DFT results

At the DFT-PBEsol level, CdCoPt4 (No. 123) shows a volume of 14.8 Å³ per atom.
According to DFT-PBEsol, dicalcium cuprate (No. 71) ((100) plane strained biaxially by +1%) has a volume of 12.4 Å³ per atom. In experiments on unstrained Ca2CuO3 (Immm), the volume is 12.56 Å³/atom (diffraction).
According to DFT-r2SCAN, AlLa3S (No. 221) has a volume of 33.0 Å³ per atom.
According to DFT-r2SCAN, Nb3W4 (No. 139) has a volume of 16.7 Å³ per atom.
According to PET-MAD-S 1.6 (machine-learned potential), AuGa2Zr (No. 123) has a volume of 17.4 Å³ per atom.
At the r²SCAN+SOC level, Au2LaZn2 (No. 139) (uniaxially strained by +1% along [001]) shows a volume of 20.7 Å³ per atom.
According to DFT-PBEsol, CuIn2Pd3 (No. 123) has a volume of 15.7 Å³ per atom.
At the MACE-MPA-0 (machine-learned potential) level, K3InNb2O8 (P-3m1) shows a volume of 17.7 Å³ per atom.
According to DFT-r2SCAN, F6GaY (No. 225) ((001) plane strained biaxially by +1%) has a volume of 17.0 Å³ per atom.
According to DFT-PBEsol, B2Mn2Tb (No. 139) (remark: not the ground state) has a volume of 11.2 Å³ per atom.
At the DFT-PBEsol level, CdPbSb4Sn2 (No. 82) ((001) plane strained biaxially by +0.8%) shows a volume of 37.3 Å³ per atom.
At the optB88-vdW level, C5H3ClN2O2 (No. 1) shows a volume of 10.8 Å³ per atom. When it is measured, the volume is 11.50 Å³/atom (100 K, diffraction).
At the DFT-r2SCAN level, O6Sn2Zr (No. 162) shows a volume of 12.3 Å³ per atom.
According to AM05, AgAl4Ca (No. 216) has a volume of 19.3 Å³ per atom.
At the DFT-PBEsol level, AgCl5K4 (No. 166) shows a volume of 27.7 Å³ per atom.
According to HSE06+D3(BJ), Br2ErH (No. 194) has a volume of 20.7 Å³ per atom.
At the MEAM (force field) level, CoPt3 (No. 221) ((001) plane strained biaxially by +3%) shows a volume of 14.6 Å³ per atom. Measurements on unstrained CoPt3 (Pm-3m) find a volume of 14.06 Å³/atom (diffraction).
At the SevenNet-0 (machine-learned potential) level, CGe3Si2 (No. 44) (external pressure of 10 GPa) (remark: doubtful: it relaxed to a cell whose proportions differ from the given one's by over 8%) shows a volume of 16.3 Å³ per atom.
According to MACE-MPA-0 (machine-learned potential), lead metaniobate (No. 12) has a volume of 15.6 Å³ per atom. Experimentally, PbNb2O6 (R3m) has a volume of 13.62 Å³/atom (diffraction).
According to DFT-r2SCAN, Pb2SnSe2Te (P-3m1) (+4.5% biaxial strain in the (10-10) plane) has a volume of 31.9 Å³ per atom.
According to DFT-PBEsol, lithium tungsten oxide (No. 227) has a volume of 10.7 Å³ per atom. As measured, Li2WO4 (C2/c) has a volume of 10.36 Å³/atom (diffraction).
According to r²SCAN+SOC, CuHgNaS4Si (No. 82) has a volume of 21.4 Å³ per atom.
At the DFT-HSE06 level, ordered Ga0.25In0.75As (No. 10) (external pressure of 1.5 GPa) shows a volume of 21.8 Å³ per atom.
According to r²SCAN+SOC, ScSn (No. 63) has a volume of 23.7 Å³ per atom.